Computed values

Within r²SCAN, potarite (HgPd) is found to have a cell length a of 3.050 Å, a c of 3.801 Å, a density ρ of 14.41 g cm⁻³, a nearest-neighbor distance averaged over all atoms of 2.875 Å and a mean interatomic distance between palladium and its 12 nearest neighbouring atoms of 2.933 Å. Experiment gives it a = 3.026, c = 3.702 Å (AuCu type) and a density of 14.88 g/cm³ (potarite).
Ti(Ta) (site 1 of 2) in 6R-TaSe2 (space group R3m) (site fraction 1/8) was studied in rVV10, where its cell length a equals 3.521 Å, its c equals 38.06 Å, its ⟨dNN⟩ (dopant site, 6-fold coordination) equals 2.594 Å and its relative change in volume per atom equals 0.054 %.
Na(Sr) in TaSrBa2O6 (space group P21/c) (site fraction 1/4) was studied in GGA-PBEsol, where its density of states within about 0.4 eV of the Fermi energy equals 1.002 states/eV per atom.
Within r²SCAN, BiMg4K2Rb2Sb3 (space group I4mm) is found to have a GH of 14.45 GPa, a Young's modulus (Voigt–Reuss–Hill average) of 35.77 GPa, a ΔE_mix vs. P4mm RbKMg2Bi2 and P4mm RbKMg2Sb2 of 0.680 meV per atom, a νH of 0.238, a longitudinal wave velocity of the polycrystalline aggregate of 3.327 km s⁻¹ and a speed of sound (shear waves, polycrystal) of 1.952 km s⁻¹.
Within GGA-PBEsol, Cu substituting for Pt (site 2 of 3) in Pt3Al (space group P4/mbm) (1 in 24) is found to have an energy of substitution of 0.23 eV.
Au4In7Bi (space group P-43m) was studied in BEEF-vdW (remark: doubtful), where its density of states within about 0.4 eV of the Fermi energy equals 0.344 states/eV per atom.
Y substituting for La (next to 2 As, 1 P and 3 Se) in La8As3PSe4 (space group R-3m) (1 in 16) was studied in r²SCAN, where its cell length a equals 8.633 Å, its c equals 21.30 Å, its ⟨dNN⟩ (dopant site, 6-fold coordination) equals 2.977 Å and its relative change in volume per atom equals -1.018 %.
Within LDA, cubic CsCdCl3 (space group Pm-3m) is found to have a calculated width of the largest electronic gap close to EF of 1.354 eV and a calculated energy separation between the highest filled and lowest empty states of 1.354 eV. Experiment gives CsCdCl3 (P63/mmc) an optical gap of 4.75 eV (optical absorption).
Co substituting for Pd (site 4 of 5) in ScZr3Pd12 (space group P4/mmm) (1 in 24) was studied in optPBE-vdW, where its density of states within about 0.4 eV of the Fermi energy equals 0.253 states/eV per atom, its spin polarisation of the electronic states near the Fermi level equals -38.99 %, its net μ_spin per cell equals 0.722 μB and its maximum spin magnetic moment on a single atom equals 0.882 μB.
Within MS-PBEl, the (110) surface plane of ordered LaIn0.5Ga0.5 (space group P4/mmm) (8.0 Å thin film) is found to have a calculated VBM–CBM gap of 0.00 eV.
Within r²SCAN, the (11-20) surface plane of PtSrO3 (space group R-3) (5.5 Å thin film) is found to have a specific surface energy of 1.18 J/m2.
Al12Co (space group Im-3) was studied in GGA-PBEsol, where its bulk modulus B0 equals 94 GPa.
Within GGA-PBEsol, NbTa6 (space group R-3) is found to have a bulk modulus B0 of 204 GPa.
Within SCAN+rVV10, Va(V)^× (site 3 of 7) in Mo3V13 (space group Amm2) (32-atom cell, Mo-rich growth conditions) (remark: doubtful: it includes the strain energy of another functional's geometry) is found to have an energy of formation of 3.01 eV.
Within PET-MAD-S 1.6 (machine-learned potential), the (101) surface of Sr2BiF2 (space group I4/mmm) (11.6 Å film) is found to have a specific surface energy of 0.67 J/m2.
The (11-20) surface plane of Hf2YN3 (space group P-3m1) (6.5 Å thin film) was studied in GGA-PBEsol, where its density of states within about 0.2 eV of the Fermi energy equals 0.534 states/eV per atom.